When Ge<sub>2</sub>MgO<sub>5</sub>Pb [P3m1] is calculated with rVV10, the ρ is 5.580 g cm⁻³, the average nearest-neighbor distance is 2.121 Å, the cell parameter a is 3.359 Å, the c-axis lattice parameter is 13.91 Å and the ⟨d<sub>NN</sub>⟩ (Pb site, 6-fold coordination) is 2.259 Å.

We ran GGA-PBE on CoPd [P-3m1] and found that its ρ is 10.31 g cm⁻³, its average nearest-neighbor distance is 2.527 Å, its cell parameter a is 2.686 Å, its c-axis lattice parameter is 8.529 Å and its ⟨d<sub>NN</sub>⟩ (Pd site, 12-fold coordination) is 2.718 Å.

When antifluorite K2PtCl6 [Fm-3m] is calculated with GGA-PBEsol, the ρ is 3.524 g cm⁻³, the average nearest-neighbor distance is 2.564 Å, the cell parameter a is 9.712 Å and the ⟨d<sub>NN</sub>⟩ (K site, 12-fold coordination) is 3.436 Å. Experiment gives it a density of 3.499 g/cm³ and a = 9.754 Å (295 K, diffraction).

When rhombohedral Sb [R-3m] is calculated with GGA-PBEsol, the ρ is 6.800 g cm⁻³, the average nearest-neighbor distance is 2.928 Å, the cell parameter a is 4.320 Å, the c-axis lattice parameter is 11.04 Å and the ⟨d<sub>NN</sub>⟩ (Sb site, 6-fold coordination) is 3.109 Å. In the lab, it shows a density of 6691 kg/m³ (293 K) and a = 4.337, c = 11.105 Å (diffraction).